{"compound": "L12 Pd3Sn", "space_group": "Pm-3m", "system": "(111) surface, 11.7-Å-thick slab", "method": "PET-MAD-S 1.6 (machine-learned potential)", "surface energy [J m⁻²]": 1.28}
{"compound": "NaBiO3", "space_group": "R-3c", "method": "DFT (r2SCAN)", "mean atomic volume [Å³/atom]": 13.2, "lab value": "NaBiO3 (R-3): volume 14.31 Å³/atom (diffraction)"}
{"compound": "monoclinic ZnSiO3", "space_group": "C2/m", "system": "(001) surface, 16.6-Å-thick slab", "method": "WC", "ionization potential (IP) [eV]": 7.71}
{"compound": "orthorhombic ZrTiN", "space_group": "Cmmm", "system": "(100) surface, 10.4-Å-thick slab", "method": "r2SCAN+SOC", "N(E) within ~0.2 eV of EF [states/eV per atom]": 0.575}
{"compound": "orthorhombic CsFeS2", "space_group": "Imm2", "system": "neutral Fe vacancy (VFe), 32-site supercell, all Δμ = 0 relative to the elemental phases", "method": "DFT (r2SCAN)", "E_form [eV]": 4.36}
{"compound": "monoclinic W2MoS4Se2", "space_group": "Cm", "system": "two-dimensional (2D) nanosheet, layer number N = 1", "method": "rVV10", "calculated direct band gap [eV]": 1.770}
{"compound": "Ru2Al3", "space_group": "I4/mmm", "system": "neutral Al vacancy (next to 9 Al and 5 Ru), 45-atom cell, Ru-rich", "method": "SevenNet-l3i5 (machine-learned potential)", "E_form [eV]": 1.11}
{"compound": "trigonal Ge2As2Te5", "space_group": "P-3m1", "system": "neutral Te vacancy (VTe) (next to 3 As), 36-atom host supercell", "method": "rVV10", "mean radial displacement of the defect's first coordination shell (positive outward) [Å]": -0.028, "largest displacement of a host atom [Å]": 0.291}